Simulation summary

According to AM05, the (010) surface of M'-YTaO4 in P2/c (5.4 Å film) (remark: doubtful: it includes the strain energy of another functional's geometry) has a surface energy γ of 0.64 J/m2.
According to PBEsol, Zn-site In in lithium zinc antimonide in Cmc21 (1/8 substitution) (remark: doubtful) has a b of 7.554 Å.
At the GFN1-xTB (tight binding) level, AlB3N2P2 in Imm2 shows an electron effective mass of 2.18 m_e.
According to HSE06, a film, in (010) orientation, of In1 N3 Sc1 Y1 (about 7 Å thick, orientation given in the ordered crystal's axes, with lanthanum in place of the outermost yttrium) has a calculated smallest valence-to-conduction band gap at the same k-point of 2.396 eV.
At the LDA level, a (1 1 0)-oriented surface of bct elemental tin in I4/mmm (d_slab = 10.0 Å) shows a vacuum work function of 4.38 eV. When Sn (I41/amd) is measured, the work function is 4.42 eV.
At the HSE06@PBE level, a (1 1 0)-oriented surface of Cd1 Te2 Zn1 in I-42d (d_slab = 8.9 Å) shows a conduction band minimum below the vacuum level of 3.31 eV.
According to PBE+D3(BJ), S4 Sn1 V1 in C2/m has an average interlayer spacing of 5.422 Å.
According to PBEsol, Co2 Cu1 in P-3m1 has a polycrystalline longitudinal sound velocity of 5.895 km s⁻¹, a polycrystalline transverse sound velocity of 3.160 km s⁻¹ and a Debye temperature derived from elastic moduli of 475.3 K.